| Crystal | Space group | Functional | Result | expt. |
|---|---|---|---|---|
| Zr2Co | I4/mcm | RPBE | lattice constant a 6.373 Å; lattice constant c 5.590 Å | a = 6.366, c = 5.477 Å (tetragonal, X-ray diffraction) |
| α-PdSn2 | - | r²SCANh | lattice constant a 6.543 Å; lattice constant c 24.220 Å | a = 6.491, c = 24.353 Å (diffraction) |
| elpasolite Cs2AgBiBr6 | - | r²SCAN+D3 | lattice constant a 11.268 Å | a = 11.27 Å (cubic double perovskite, single crystal, single-crystal X-ray diffraction) |
| Zn3P2S8 | P-4n2, tetragonal | r²SCAN+D3 | lattice constant a 7.742 Å; lattice constant c 9.072 Å | a = 7.823, c = 9.053 Å (diffraction) |
| α-As2Te3 | C2/m, monoclinic | BEEF-vdW | lattice constant a 15.073 Å; lattice constant b 4.085 Å; lattice constant c 10.350 Å; cell angle β 94.97 degrees | a = 14.4 Å (300 K, on the paper's own axes) |
| Ni3S4 | Fd-3m, cubic | optB88-vdW | lattice constant a 9.474 Å | a = 9.48 Å |
| rock-salt BaS | Fm-3m | BEEF-vdW | lattice constant a 6.462 Å | a = 6.37 Å (face-centered cubic) |
| Ta2AlC MAX phase | - | r²SCAN+D4 | lattice constant a 3.070 Å; lattice constant c 13.907 Å | a = 3.079, c = 13.854 Å (polycrystal, experiment) |